As measured, unstrained AuAgZn2 (Fm-3m) has a volume of 15.60 Å³/atom (diffraction). Calculations on AuAgZn2 (Fm-3m) ((001) plane strained biaxially by +2.4%) with BLYP yield a volume per atom of 17.5 Å³ per atom.